Computed values

At the r²SCAN level, Cu₃SeS₂ (Imm2, no. 44) shows a modulus of rigidity of 16 GPa and an elastic modulus (E) of 45 GPa.
According to r²SCAN, Zn₃LuCaNaO₆ (P2₁2₁2₁, no. 19) has a modulus of rigidity of 62 GPa and an elastic modulus (E) of 159 GPa.
According to r²SCAN, CsCl-type AlRu has a modulus of rigidity of 116 GPa and an elastic modulus (E) of 297 GPa. Experimentally, it has a shear modulus of 106 GPa (polycrystal, experimental column of Table 8) and a Young's modulus of 267 GPa.
According to r²SCAN+rVV10, PbSn2GeTe4 (Cm) has a modulus of rigidity of 22 GPa and an elastic modulus (E) of 55 GPa.
At the r²SCAN level, D8₈ Mn₅Si₃ shows a modulus of rigidity of 89 GPa and an elastic modulus (E) of 222 GPa.
According to r²SCAN, Y₅SrP₂S₄ (P3̄m1, no. 164) has a modulus of rigidity of 56 GPa and an elastic modulus (E) of 138 GPa.
At the r²SCAN+U level, Rh₂MnO₄ (Pnma, no. 62) shows a modulus of rigidity of 69 GPa and an elastic modulus (E) of 186 GPa.
At the r²SCAN+rVV10 level, half-Heusler BiPtLu shows a modulus of rigidity of 48 GPa and an elastic modulus (E) of 126 GPa.
At the PBEsol level, Os₃ReTiZr₂Hf (P4mm, no. 99) shows a modulus of rigidity of 102 GPa and an elastic modulus (E) of 266 GPa.
According to r²SCAN+U, VNb₂O₃ (P4/mmm, no. 123) has a modulus of rigidity of 135 GPa and an elastic modulus (E) of 341 GPa.
At the r²SCAN level, Mn3Al22C14 (P2/c) shows a modulus of rigidity of 99 GPa and an elastic modulus (E) of 243 GPa.
According to r²SCAN, FeLiAs (P4/nmm, no. 129) has a modulus of rigidity of 36 GPa and an elastic modulus (E) of 87 GPa.
At the r²SCAN level, BaRu4O8 (I4/m) shows a modulus of rigidity of 60 GPa and an elastic modulus (E) of 159 GPa.
According to r²SCAN, AuKGe (P2₁3, no. 198) has a modulus of rigidity of 13 GPa and an elastic modulus (E) of 35 GPa.
At the r²SCAN level, AlOF (P-6m2) shows a modulus of rigidity of 88 GPa and an elastic modulus (E) of 227 GPa.
At the r²SCAN level, chalcopyrite SnCdP₂ shows a modulus of rigidity of 32 GPa and an elastic modulus (E) of 81 GPa.
At the r²SCAN level, CoZrLiSi (F4̄3m, no. 216) shows a modulus of rigidity of 91.6 GPa and an elastic modulus (E) of 228 GPa.
At the r²SCAN level, Pt₆TaHf₂ (Cmcm, no. 63) shows a modulus of rigidity of 71 GPa and an elastic modulus (E) of 192 GPa.
At the r²SCAN level, TiW (Cmmm) shows a modulus of rigidity of 66 GPa and an elastic modulus (E) of 178 GPa.
At the r²SCAN level, MnCoGe (Ima2) shows a modulus of rigidity of 69 GPa and an elastic modulus (E) of 179 GPa.
According to r²SCAN, Ti₂BiKO₆ (I4mm, no. 107) has a modulus of rigidity of 32 GPa and an elastic modulus (E) of 83 GPa. In experiments on Ti2BiKO6 (alloy, P4mm), the Young's modulus is 120 GPa (dynamic mechanical analysis).
According to r²SCAN, V3ON (R-3) has a modulus of rigidity of 113 GPa and an elastic modulus (E) of 291 GPa.
At the r²SCAN+rVV10 level, Hg₄MgSe₅ (I4̄m2, no. 119) shows a modulus of rigidity of 13 GPa and an elastic modulus (E) of 36 GPa.
At the r²SCAN+D4 level, 1T-TiSe₂ shows a modulus of rigidity of 23 GPa and an elastic modulus (E) of 56 GPa.
At the r²SCAN+U level, Mn₅Zn₃O₈ (P1, no. 1) shows a modulus of rigidity of 30 GPa and an elastic modulus (E) of 84 GPa.
At the r²SCAN level, Hf₃ScN (Pmn2₁, no. 31) shows a modulus of rigidity of 69 GPa and an elastic modulus (E) of 173 GPa.
At the r²SCAN+rVV10 level, KCsSb (Pnma, no. 62) shows a modulus of rigidity of 8 GPa and an elastic modulus (E) of 20 GPa.
At the r²SCAN+rVV10 level, In₂Zn₄As₃I₅ (Pmm2, no. 25) shows a modulus of rigidity of 16 GPa and an elastic modulus (E) of 41 GPa.
According to r²SCAN, Sc₆CoN₄ (I4/mmm, no. 139) has a modulus of rigidity of 112 GPa and an elastic modulus (E) of 272 GPa.
According to r²SCAN, 3R delafossite CuYO₂ has a modulus of rigidity of 37 GPa and an elastic modulus (E) of 101 GPa.
According to PBEsol, GaNb₂C MAX phase (P6₃/mmc, no. 194) has a modulus of rigidity of 115 GPa and an elastic modulus (E) of 287 GPa.
According to r²SCAN, Ir₄In₃Sb₃Te₆ (R3, no. 146) has a modulus of rigidity of 52 GPa and an elastic modulus (E) of 131 GPa.